compound, symmetry, case, theory, remark, result, measured
trigonal hafnium niobium carbide Hf2NbC3, P-3m1, -, r2SCAN+rVV10+SOC, -, density of electronic states g(E) within roughly 0.4 eV on either side of the Fermi level 0.237 states/eV per atom, -
orthorhombic HfZr2PtAu2Al3, Amm2, -, SevenNet-0 (machine-learned potential), -, B_0 131 GPa, -
trigonal H6Cu3ZnO6Cl2, P-3m1, "point defect Cr_Cu, 1 of 6 replaced", r2SCAN+rVV10, -, total magnetization of the cell 7 μ_B; highest spin moment of any atom 2.582 μ_B, -
beta-tin nitride, -, -, DFT-PBEsol, doubtful: the gap is so narrow that the bands may be crossed or inverted, theoretical VBM–CBM gap 0.10 eV, "Sn3N4 (γ, spinel, Fd-3m): band gap = 1.55 eV"
orthorhombic ordered GeSe0.5Te0.5, Pmc21, "freestanding sheet, 3 monolayers", DFT (LDA), "doubtful: the cells may differ in a second way, such as a distortion that only some of them made, so their differences needn't come from the stated change", CBM depth below vacuum 4.27 eV, -
tetragonal intermetallic Nb5IrRh4, P4/mmm, "(110) slab, 4.0 Å thick film", DFT-HSE06, -, theoretical VBM–CBM gap 0.00 eV, -
hexagonal zirconium rhodium germanide ZrRh3Ge2, P63/mmc, "(10-10) slab, 11.0 Å thick film", DFT-PBEsol, -, density of electronic states g(E) within roughly 0.2 eV on either side of the Fermi level 0.456 states/eV per atom, -
rocksalt manganese mononitride, -, "point defect Ag_Mn, 1 of 16 replaced", DFT-r2SCAN, not the ground state, unit-cell parameter a 4.234 Å; average nearest-neighbor distance at the 6-coordinate dopant site 2.298 Å; volume change per atom 2.855 %, -
gamma-MoC, P-6m2, "V substituting for Mo, 1 in 18", DFT-r2SCAN, -, energy of substitution 0.04 eV, -
rhombohedral ordered ZnSe0.6Te0.4, R3m, -, Stillinger-Weber (force field), -, B_0 75 GPa, -
tetragonal intermetallic Y2HfRh2, P4/mbm, "(100) slab, 13.9 Å thick film", vdW-DF-cx, -, electron work function 2.63 eV, -
hexagonal intermetallic Sr4Pd5Zn3, P-6m2, "neutral point defect Ar_i, pure-element reservoirs, 36-atom supercell", DFT-r2SCAN, -, energy of formation 2.88 eV, -
tetragonal intermetallic BaPt2Ga2, P4/nmm, -, DFT-HSE06, doubtful: it includes the strain energy of another functional's geometry, enthalpy of formation -0.89 eV per atom, -
corundum-type Ti2O3, R-3c, "F substituting for O, 4.17% F", GFN1-xTB (tight binding), -, density of electronic states g(E) within roughly 0.4 eV on either side of the Fermi level 1.700 states/eV per atom, -
orthorhombic magnesium scandium aluminum oxide MgScAlO4, Imma, -, DFT-PBEsol, -, theoretical maximum gap around the Fermi energy 3.675 eV; theoretical energy separation between the highest filled and lowest empty states 3.675 eV, -
infinite-layer SrCuO2, -, "point defect Ir_Sr, 1 of 8 replaced", r2SCAN+D3(BJ), -, density of electronic states g(E) within roughly 0.4 eV on either side of the Fermi level 0.157 states/eV per atom, -
TmNiSb, F-43m, -, DFT-PBEsol, -, cell volume per atom 20.4 Å³/atom, volume = 20.26 Å³/atom (diffraction)
orthorhombic InAl3P2As2, Amm2, -, DFT-r2SCAN, -, unit-cell parameter a 4.005 Å; unit cell dimension b 8.044 Å; c lattice constant 11.36 Å, -
CaHI, -, "Sr substituting for Ca in a sheet, 25% Sr", DFT-PBEsol, -, CBM depth below vacuum 2.72 eV, -
tetragonal Rb2NbSeCl5, I4mm, "neutral point defect V_Nb, pure-element reservoirs, 36-atom supercell", DFT-PBEsol, -, energy of formation 4.68 eV, -
tetragonal BaAlSiF, P4/nmm, "(100) slab, 12.6 Å thick film", SevenNet-l3i5 (machine-learned potential), -, E_surf 0.54 J/m², -
tetragonal lanthanum iridium rhodium germanide La2Ir3RhGe4, P-4m2, "neutral point defect V_La, simulation box of 30 atoms", DFT-r2SCAN, -, average outward displacement of the defect's nearest neighbors -0.025 Å; maximum atomic displacement in the host lattice 0.069 Å, -
tetragonal intermetallic Au7CuAl2, I4/mmm, "(100) slab, 8.3 Å thick film", DFT-HSE06, doubtful: it includes the strain energy of another functional's geometry, E_surf 0.89 J/m², -
triclinic La4Y2PSb5, P-1, -, DFT-r2SCAN, -, ρ 5.903 g/cm3; average nearest-neighbor distance 3.088 Å; unit-cell parameter a 7.787 Å; unit cell dimension b 7.787 Å; c lattice constant 7.794 Å; mean nearest-neighbour (NN) distance of lanthanum for a coordination number of 6 3.210 Å, -